DFT results

According to HSE, Fr2Li2ZnHgSe4 [C222] has a computed band gap of 2.10 eV.
At the DFT-LDA level, ZrV₆Mn₂ [C2/m] shows a computed band gap of 0.00 eV.
According to r²SCAN, the (10-10) face of Ba₆IrPt [R-3] (11.0 Å thick film) has a computed band gap of 0.00 eV.
According to HSE, the (110) surface of RbAuC2 [P4/mmm] (6.3 Å film) has a computed band gap of 3.32 eV.
At the GGA-PBEsol level, V₄W₃Mn [P4/mmm] shows a computed band gap of 0.00 eV.
According to HSEsol, a (001) film of DyTiGe (about 8 Å thick, with Lu for the outermost Dy) has a computed band gap of 0.00 eV.
At the GGA-PBEsol level, ordered Mg₀.₅Zn₀.₂₅Hg₀.₂₅Se₀.₅Te₀.₅ [Amm2] shows a computed band gap of 0.76 eV.
At the HSE level, a (001) film of TiPdP (about 11 Å thick (on the ordered crystal's own axes), with Hf for the outermost Ti) shows a computed band gap of 0.00 eV.
At the HSE level, the (10-10) face of Zr₆SnBi₂ [P-62m] (6.7 Å thick film) shows a computed band gap of 0.00 eV.
At the MS0 level, the (10-10) face of Mg₃Y₂Au₄ [P-3m1] (16.4 Å thick film) shows a computed band gap of 0.00 eV.
At the PBEsol+DMFT level, SnMoSe₄ [Cm] shows a computed band gap of 0.00 eV.
According to HSE, ZrTaSnTe₆ [P1] has a computed band gap of 0.00 eV.
According to v2-sregTM, a nanosheet of MoReS₃Se [P2/m] (4L) has a computed band gap of 0.00 eV.
At the HSE03 level, the (110) face of Ti₂VSn [P4/mmm] (4.7 Å thick film) shows a computed band gap of 0.00 eV.
At the HISS level, the (001) surface of FeCoNi [Pnma] (7.4 Å film) shows a computed band gap of 0.00 eV.
According to HSE, monoclinic BaBiO3 [C2/m] has a computed band gap of 0.64 eV.
According to HSE, the (10-10) surface of La2Cu6P3 [P-62m] (12.4 Å film) has a computed band gap of 0.00 eV.
At the r2SCAN+rVV10 level, the (001) face of scheelite-type SrCrO₄ (6.1 Å thick film) shows a computed band gap of 2.91 eV. When bulk SrCrO4 (P21/c) is measured, the band gap is 2.44 eV (powder, UV-visible diffuse reflectance).
According to HSE12s, the (010) face of BaCu₂Ga₅ [Immm] (10.6 Å thick film) has a computed band gap of 0.00 eV.
At the HSE level, the (11-20) face of TaMoN [R3m] (7.4 Å thick film) shows a computed band gap of 0.00 eV.
At the optB88-vdW level, the (110) surface of Pd4AuZn5 [P4/mmm] (6.1 Å film) shows a computed band gap of 0.00 eV.
According to HSE12s, the (11-20) surface of YAgAl [P-6m2] (4.6 Å film) has a computed band gap of 0.00 eV.
At the HSE level, TiV₃S₈ [Immm] shows a computed band gap of 0.00 eV.
According to SCAN, ordered BaSe₀.₂₅S₀.₂₅Te₀.₅ [Pmm2] has a computed band gap of 1.95 eV.